Ti3Mo4 in C2/m by SCAN (remark: doubtful: it includes the strain energy of another functional's geometry) => enthalpy of formation -0.14 eV per atom
CeZnCuO<sub>4</sub> in I4mm, in the unit cell of CeCdCuO<sub>4</sub> by DFT-PBEsol => calculated energy band gap 0.00 eV
Ge2SbAlSe5 in P3m1, +1.6% biaxial strain in the (0001) plane by HSE06@PBE => calculated minimum vertical band gap 0.764 eV
gamma-gallium selenide, under biaxial strain of +2% in the (0001) plane, other dimensions fixed by SevenNet-0+D3(BJ) (machine-learned potential) (remark: without LO-TO splitting) => highest Γ-point phonon frequency 275 cm-1 [expt.: unstrained GaSe (γ, R3m): highest zone-centre phonon = 307.4 cm⁻¹ (single crystal, 298 K, A1 mode, Raman scattering)]
W<sub>3</sub>MoSe<sub>8</sub> in P-6m2, +0.5% isotropic strain within the (0001) plane by PBE+D3(BJ) => lattice parameter along the a axis 3.296 Å, lattice parameter c 25.50 Å, calculated density 8.853 g/cm³, mean distance to the closest neighbouring atom 2.537 Å, shortest Se–neighbor distance in the first coordination shell 2.531 Å, longest Se–neighbour distance in the first coordination sphere 2.539 Å
TaNb<sub>3</sub>As<sub>2</sub>P<sub>2</sub> in Cm by r2SCAN+rVV10 (remark: doubtful: it includes the strain energy of another functional's geometry) => enthalpy of formation -0.94 eV per atom
Ru<sub>4</sub>Ge<sub>3</sub>Si in R3 by DFT-PBE (remark: doubtful: the gap is so narrow that the bands may be crossed or inverted) => calculated energy band gap 0.13 eV
Li2MnSiO4 in Fmm2, +1% biaxial strain in the (100) plane by DFT-r2SCAN => net magnetization 0.00 μ_B/atom
NbWV<sub>2</sub>O<sub>8</sub> in Cmm2, -2.4% isotropic strain within the (100) plane by DFT-PBEsol => net magnetization 0.18 μ_B/atom
RbK₂Ni₂O₄ in Cmcm, No. 63 by PBE+U => maximum atom-resolved spin moment 1.020 μ_B
orthorhombic perovskite barium titanate, +3% [010] uniaxial strain by rigid-ion Morse (force field) (remark: doubtful) => mean atomic volume 13.0 Å³ per atom [expt.: unstrained BaTiO3 (Amm2): volume = 12.85 Å³/atom (diffraction)]
Ga4Se3S, sheet by HSEsol => calculated energy band gap 3.05 eV
RbLuSe<sub>2</sub> in R-3m by SevenNet-0 (machine-learned potential) (remark: without LO-TO splitting) => highest Γ-point phonon frequency 158 cm-1
CaGa<sub>4</sub>O<sub>7</sub> in C2/c, -1% isotropic strain within the (001) plane by DFT-PBE => energy relative to the unstrained structure 1.554 meV per atom, avg. in-plane stress (+ = tension) -1.812 GPa
CdCoO2 in R-3m, +3.6% biaxial strain in the (0001) plane by DFT-PBE => calculated energy band gap 0.00 eV
HfWO<sub>5</sub> in C2/m, Cm chemical order, 71% hetero-pairs by DFT-PBEsol => mean atomic volume 14.0 Å³ per atom
Mn<sub>2</sub>TeSe in P3m1, in the ferromagnetic phase by optB88-vdW (remark: doubtful) => electronic density of states near the Fermi level (within about 0.4 eV) 0.353 states/eV per atom, spin polarisation of the electronic states near the Fermi level -34.46 %
LiPbAlBi<sub>2</sub> in Pmmm, +2.4% isotropic strain within the (001) plane by DFT-PBEsol => energy relative to the unstrained structure 2.236 meV per atom, avg. in-plane stress (+ = tension) 0.500 GPa
NaTaS<sub>3</sub> in R3c by SevenNet-0+D3(BJ) (machine-learned potential) (remark: without LO-TO splitting) => highest Γ-point phonon frequency 461 cm-1
Mg<sub>2</sub>AsCl in P3m1, +1.2% isotropic strain within the (0001) plane by DFT-PBEsol => mean atomic volume 23.3 Å³ per atom
NbMo<sub>3</sub>S<sub>4</sub>Se<sub>4</sub> in P3m1, +4.5% isotropic strain within the (0001) plane by PBE+D2 => electronic density of states near the Fermi level (within about 0.4 eV) 0.248 states/eV per atom
Sr<sub>3</sub>CaSi<sub>8</sub> in R32 by DFT-PBE => enthalpy of formation -0.36 eV per atom
CaAu<sub>2</sub>ZrSe<sub>4</sub> in I-4m2 by MACE-MPA-0 (machine-learned potential) => mean atomic volume 24.8 Å³ per atom
Al5P3As2 in R3m by GFN1-xTB (tight binding) => incompressibility 69 GPa